PET-MAD-S 1.6 (machine-learned potential) predicts that CsNaMg2AsP [Imm2] has a volume of 27.9 Å³ per atom.
GGA-PBEsol predicts that HfZrRu2Sb2 [P-4m2] has a volume of 20.4 Å³ per atom.
GGA-PBEsol predicts that In5SnSb3Te [P1] (uniaxial strain ∥ [010]: -3.6%) has a volume of 34.6 Å³ per atom.
PET-OMAD-S (machine-learned potential) predicts that Na2HgGeSe4 [I-42m] has a volume of 23.6 Å³ per atom.
r2SCAN+D3(BJ) predicts that Al4S4BrClI2 [P1] has a volume of 28.1 Å³ per atom.
r2SCAN meta-GGA gives SnSiGe2 [R3m] (-1.5% biaxial strain in the (0001) plane) a volume of 24.3 Å³ per atom.
HSE06 hybrid DFT gives Ba3GeO5 [P-43m] a volume of 19.1 Å³ per atom.
r2SCAN+rVV10 gives YMnPb [P6_3/mmc] a volume of 23.4 Å³ per atom.
MS2 gives Ca3SSe2 [P-3m1] (at 2 GPa) a volume of 24.3 Å³ per atom.
PET-MAD-S 1.6 (machine-learned potential) gives Al2HfZn3 [P4/mmm] a volume of 15.9 Å³ per atom.
optB86b-vdW predicts that ZnAl2GeN4 [Pm] has a volume of 11.2 Å³ per atom.
r2SCAN meta-GGA gives NaSe2F2 [C2/m] a volume of 18.5 Å³ per atom.
r2SCAN meta-GGA gives Na2GeN2 [I4/mmm] ((100) in-plane biaxial strain of -1.5%) a volume of 15.9 Å³ per atom.
PET-MAD-S 1.6 (machine-learned potential) predicts that ordered IrGa0.2Al0.8 [P4/mmm] has a volume of 13.5 Å³ per atom.
As measured, Ti3Cu4 (I4/mmm) has a volume of 13.86 Å³/atom (diffraction). PET-OMat-S (machine-learned potential) gives Ti3Cu4 [I4/mmm] a volume of 14.0 Å³ per atom.
GGA-PBEsol gives SrAgIn2Ge [I4mm] a volume of 24.2 Å³ per atom.